Computed values

crystal  symmetry  case  theory  remark  result  experiment
VInO3  R32  -  r2SCAN meta-GGA  doubtful: it includes the strain energy of another functional's geometry  E_f -2.17 eV per atom  -
marcasite-type OsP2  -  -  DFT (PBE)  without LO-TO splitting  highest-frequency Γ mode without LO–TO splitting 524 cm^-1  -
ZnGdCsSe3  Cmcm  -  PBE+U  -  V/N 31.9 Å3/atom  volume 30.14 Å³/atom (153 K, diffraction)
NiPt2CoSi4  Pm  -  r2SCAN meta-GGA  -  V/N 13.4 Å3/atom  -
BiCaNa3Se4  P-43m  -  HSE06@PBE  -  calculated min. direct gap 2.527 eV  -
nickeline (NiAs)  P6_3/mmc  -  DFT (PBEsol)  -  calculated energy band gap 0.00 eV  band gap 0 eV (niccolite, metallic, no gap)
BiMgCeSb  P4/nmm  -  DFT (PBE)  -  volumetric mass density 7.248 g/cm³; average nearest-neighbor distance ⟨dNN⟩ 3.139 Å; a 4.537 Å; unit-cell edge length c 11.03 Å; average Ce-site bond length (12 nearest neighbors) 3.505 Å  -
GaInCu2O4  P-3m1  +2% uniaxial strain parallel to [0001]  DFT (PBEsol)  -  a 3.114 Å; unit-cell edge length c 11.77 Å; volumetric mass density 6.309 g/cm³; average nearest-neighbor distance ⟨dNN⟩ 1.919 Å; shortest bond length from In to its first coordination sphere 2.154 Å; largest In–ligand distance in the first coordination shell 2.154 Å  -
TiHfCs4Cl12  R-3m  -  DFT (PBEsol)  -  E_f -2.01 eV per atom  -
WSSe  -  atomically thin sheet, biaxially strained in plane by +3.2%  DFT (PBE)  -  conduction-band effective mass 0.30 m₀  -
PtNi3Ge4  P21/m  -  WC  doubtful: it includes the strain energy of another functional's geometry  E_f -0.39 eV per atom  -
Sc2Y2AlN5  R3m  on the lattice of Sc2In2AlN5  DFT (PBEsol)  -  average nearest-neighbor distance ⟨dNN⟩ 2.209 Å; average Y-site bond length (6 nearest neighbors) 2.317 Å  -